Computed values

We ran PET-OMat-S (machine-learned potential) on cubic CsSnBr3 (Pm-3m) (+2% uniaxial strain along [110], other dimensions held) (remark: without LO-TO splitting) and found that its highest optical phonon frequency at Γ is 55 1/cm. We ran PBEsol on TiO2 (#227) and found that its computed direct band gap is 3.385 eV. In the lab, TiO2 (anatase, I41/amd) shows a smallest direct gap of 3.98 eV (experiment quoted from earlier work). When Fe2OSe (#166) is calculated with r2SCAN (remark: not the ground state), the density of states within about 0.2 eV of the Fermi energy is 0.607 states/eV per atom, the mean Fermi speed is 2.379 10⁵ m/s, the spin polarisation near the Fermi level is -53.11 % and the maximum spin magnetic moment on a single atom is 3.414 Bohr magnetons. When Sn2Si4C3Ge3 (#156) (uniaxial strain ∥ [1-100]: +1.6%) is calculated with r2SCAN, the computed electronic band gap is 0.00 eV. We ran r2SCAN on HfO2 (#12) ((100)-plane biaxial strain: -1.6%) and found that its strain energy is 6.947 meV per atom and its average in-plane stress (tensile positive) is -4.725 GPa. We ran PBEsol on BaPbFeBiO6 (#216) (ferromagnetic) and found that its magnetic moment is 0.30 μ_B/atom. We ran PBE on Mn2AlC2 (#65) (at the lattice parameters of Mn2AlB2) and found that its mean nearest-neighbour distance is 1.998 Å and its average distance from the C site to its 2 nearest neighbors is 1.743 Å. When cubic SrTiO3 (Pm-3m) (+1.5% biaxial strain in the (001) plane) is calculated with PBE, the average volume per atom is 12.5 A^3/atom. Experiment gives unstrained SrTiO3 (Pm-3m) a volume of 11.91 Å³/atom (diffraction). When ordered In0.5GaAl0.5O3 (#8) ((001)-plane biaxial strain: -1.6%) is calculated with MACE-MPA-0 (machine-learned potential), the strain energy is 5.321 meV per atom and the average in-plane stress (tensile positive) is -4.639 GPa. When Al3P2As (#44) (at the lattice parameters of Ga3P2As) is calculated with r²SCAN+D3(BJ) (remark: doubtful), the conduction-band effective mass is 0.32 m_0. We ran PBEsol on SrHfO3 (#127) ((110)-plane biaxial strain: -1.5%) and found that its relative change in the (110) interplanar spacing is 0.784 %. When RbMgBi (#129) is calculated with PBEsol, the bulk modulus K is 20 GPa.